DFT results

Crystal; Symmetry; Functional; Average volume per atom [Å^3/atom]; experiment
Mg3BN3; P4/mmm; HSE06; 10.6; Mg3BN3 (P63/mmc): volume 12.46 Å³/atom (diffraction)
Hf3NbC4; Pm-3m; PET-OMAD-S (machine-learned potential); 11.9; -